δ-WC, under an applied pressure of 12 GPa | PET-MAD-S 1.6 (machine-learned potential) | average volume per atom: 10 Å3/atom; vs measured: WC (P-6m2) at ambient pressure: volume 10.38 Å³/atom (300 K, diffraction)
Pb2SbTaO6 (space group P4/mmm, no. 123), under an applied pressure of 8 GPa | PET-OMAD-S (machine-learned potential) | average volume per atom: 13 Å3/atom
Ni3S2 (space group R32), -3% biaxial strain in the (0001) plane | rev-vdW-DF2 | average volume per atom: 13 Å3/atom; vs measured: unstrained Ni3S2 (R32): volume 13.60 Å³/atom (diffraction)
AlTa3C2 MAX phase | SevenNet-l3i5 (machine-learned potential) | average volume per atom: 13 Å3/atom; vs measured: volume 13.18 Å³/atom (293 K, diffraction)